First-principles data

Task: estimate the r2SCAN+rVV10 result for P3Sc7(11-20) (P6_3mc).
Answer: surface energy 1.58 J/m²

Task: estimate the AMSET without the carriers' screening of phonons (r2SCAN's bands fitted to HSE06's, with spin-orbit coupling) result for GeSSe (P2_1/c).
Answer: mobility of holes at 900 K by AMSET 2 cm²/(V s), Seebeck coefficient with 10¹⁹ holes per cm³ at 900 K by AMSET 547 μV/K, mobility of holes at 900 K by AMSET along the second-best axis 3 cm²/(V s), rate at which polar phonons scatter holes in the pure crystal at 900 K 319.6 per ps, share of polar phonons in the pure crystal's scattering of holes at 900 K 84 % and conductivity with 10¹⁹ holes per cm³ at 900 K by AMSET 3 S/cm

Q: What does DFT (r2SCAN) give for INZn2 (Pnma)?
A: The lattice thermal conductivity in its best direction at 300 K by the Boltzmann equation in r2SCAN is 1.95 W/(m K).

Q: What does DFT (r2SCAN) give for AsC4GeTi6 (P-6m2)?
A: The formation energy is -0.98 eV per atom.

Task: estimate the perturbation theory (r2SCAN) result for ZnS (P6222).
Answer: electronic permittivity, as AMSET was given it 6.8

Q: What does DFT (r2SCAN) give for GaS6Y3 (R3)?
A: The bulk modulus is 76 GPa.

Q: What does DFT (r2SCAN) give for the (100) surface of α-ScO(OH) (Pnma)?
A: The ionization potential is 7.19 eV.

Task: estimate the r2SCAN+rVV10 result for CsAgTe3 (C2/c).
Answer: density 5.53 g/cm³, energy above competing phases 40 meV/atom and cohesive energy 2.76 eV/atom

Task: estimate the r2SCAN+rVV10 result for As4Ga3HgInS (R3m).
Answer: net magnetic moment 0.00 μB per atom

Q: What does PBE0 give for hexagonal lithium peroxide?
A: The calculated band gap is 5.46 eV.
Experimentally, it has an optical gap of 3.0 eV (powder, 295 K, UV/Vis diffuse reflectance).

Q: What does DFT (r2SCAN) give for BaCa4Sr8 (I4/m)?
A: The volume is 52.6 Å³ per atom.

Q: What does r2SCAN+rVV10 give for the (103) surface of KBaAg2Te4 (I4mm)?
A: The surface energy is 0.50 J/m².

Task: estimate the DFT (r2SCAN) result for B4LuTi (P6/mmm).
Answer: shear modulus 229 GPa and Young's modulus 509 GPa

Task: estimate the r2SCAN+rVV10 result for NdPdBi2 (P4/nmm) (remark: 4f levels left out).
Answer: calculated band gap 0.00 eV

Q: What does DFT (r2SCAN) give for double perovskite Ca2FeO6Os?
A: The formation energy is -2.25 eV per atom.

Task: estimate the DFT (r2SCAN) result for Hf3O12Sc4(112) (P-1).
Answer: surface energy 1.02 J/m²

Task: estimate the r2SCAN+rVV10 result for the (100) surface plane of rubidium difluoroiodate (RbIO2F2) (Pca2_1).
Answer: surface energy 0.33 J/m²

Task: estimate the DFT (r2SCAN) result for Na2O2Zn (P2_1/c).
Answer: formation energy -1.56 eV per atom
Experiment gives Na2O2Zn (phase not stated) a formation enthalpy of -188 kcal/mol (298 K).

Q: What does DFT (PBEsol) give for C4Nb3Zr (R-3m)?
A: The logarithmic mean energy of the phonons that couple is 30.8 meV, the London penetration depth without defects is 46 nm, the coherence length without defects is 54 nm, the spread of the superconducting gap over the Fermi surface is 32 % and the product of λ and the phonons' mean square energy is 1331 meV².

Task: estimate the DFT (r2SCAN) result for As2CaRh5 (Immm).
Answer: density 8.95 g/cm³, energy above competing phases 65 meV/atom, cohesive energy 4.94 eV/atom and states at Fermi level 0.57 per eV per atom

Task: estimate the DFT (r2SCAN) result for BeCuGaSe3 (Cm).
Answer: shear modulus 38 GPa and Young's modulus 97 GPa

Q: What does r2SCAN+rVV10 give for Mg4CoNi2C5 (P-1)?
A: The largest atomic moment is 1.38 μB, the magnetisation is 0.00 T and the lead of parallel spins over the best other order is -141 meV per magnetic atom.

Task: estimate the DFT (r2SCAN) result for N8Sc3Zr5(01-12) (R-3m).
Answer: surface energy 1.52 J/m²

Task: estimate the DFT (r2SCAN) result for GaPdY2 (P2_1/m).
Answer: net magnetic moment 0.00 μB per atom

Q: What does r2SCAN with independent particles and HSE06's gap, at long wavelengths give for Al2SiTe (I-42d)?
A: The long-wave birefringence by independent particles is 0.017 and the long-wave refractive index by independent particles is 3.06.

Task: estimate the r2SCAN+rVV10 result for Li2S4SiZn(101) (I-4).
Answer: surface energy 0.69 J/m²

Task: estimate the DFT (r2SCAN) result for N4Ti3V (Pm-3m).
Answer: volume 9.4 Å³ per atom

Task: estimate the hybrid DFT (HSE06) result for Cu2GeO3 (Cmc2_1).
Answer: calculated band gap 1.86 eV

Q: What does an independent-particle absorption spectrum (r2SCAN+rVV10, shifted to HSE06's gap) give for In4S9Sb2 (P-3c1)?
A: The calculated height of the onset of absorption above the band gap is 0.10 eV, the birefringence at 589 nm is 0.010 and the refractive index at 589 nm is 3.71.

Q: What does r2SCAN+rVV10 give for Ba2TiO4 (P21/c)?
A: The calculated band gap is 4.78 eV.

Q: What does DFT (r2SCAN) give for CoO6OsSr2 (I4/m)?
A: The mean absorption of a small sphere in water from 700 to 1350 nm is 10.6 μm² per μm³ and the mean absorption of a small sphere in water from 400 to 700 nm is 10.4 μm² per μm³.

Q: What does r2SCAN with spin-orbit coupling, by independent particles and with the shift to HSE06's gap, where absorption reaches 1 per μm give for AuBiO2 (P2_1/m) (gap: HSE06, wavelength: 633, thickness: 500) (remark: by direct transitions alone, 0.64 eV above the indirect gap)?
A: The photon energy at which absorption reaches 1 per μm with spin-orbit coupling is 2.23 eV.